Calculated properties

Within DFT-r2SCAN, the (110) surface of ScTaFeCo (P4mm) (6.5 Å film) (remark: doubtful: it includes the strain energy of another functional's geometry) is found to have an E_surf of 2.2 J/m^2.

Within PET-OMAD-S+D3(BJ) (machine-learned potential), ordered Sb₂S₁.₅Te₁.₅ (Cm) is found to have an enthalpy of formation of -0.2 eV atom⁻¹.

Within BLYP, the BiNi₂Y₂Sb (112̄0) surface (R3m) (thickness t = 4.5 Å) is found to have an ionization energy of 2.9 eV.

Within AM05, an Ag atom occupying a Cu lattice site (site 3 of 3) in Sn₂CuAu (P3m1) (site fraction 1/9) (remark: doubtful: it includes the strain energy of another functional's geometry) is found to have a substitution energy of 0.2 eV.

Within DFT-PBE, the BiBaLi (112̄0) surface (P6̄m2) (thickness t = 12.1 Å) (remark: doubtful: the gap is so narrow that the bands may be crossed or inverted) is found to have a calculated direct band gap of 0.098 eV.

Within DFT-PBE, an As atom occupying a Sn lattice site (site 1 of 2) in BiSn₂Cu₃ (P3̄m1) (doped with 8.33% arsenic) is found to have a N(E) within ~0.4 eV of EF of 0.413 states/eV per atom.

Within PBE+SOC, the ordered Ga₀.₅Al₀.₅As (110) surface (Pmn2₁) (thickness t = 3.6 Å) is found to have an ionization energy of 5.0 eV.

Lu₄O₃S₃ (Pm) was studied in DFT-PBEsol, where its enthalpy of formation equals -2.8 eV atom⁻¹.

Within DFT-PBE, InSbSeTe₂ (Imm2) (remark: doubtful: it includes the strain energy of another functional's geometry) is found to have an enthalpy of formation of -0.1 eV atom⁻¹.

epsilon-SnCu₃ (Pmmn) was studied in PET-OMAD-S (machine-learned potential), where its average volume per atom equals 14 Å³ per atom. In the lab, it shows a volume of 14.05 Å³/atom (diffraction).

Within DFT-PBE, NaLiTaNbO6 (C2) (remark: doubtful: it includes the strain energy of another functional's geometry) is found to have a mixing energy relative to Li₂TaNbO₆ and Na₂TaNbO₆ in the C2 structure of -5.057 meV/atom.

As substituting for Se in Mg2CdSe2S (Cmc21) (8.33% As) was studied in DFT-PBEsol, where its M_tot per cell equals 0.997 μ_B and its maximum spin magnetic moment on a single atom equals 0.289 μ_B.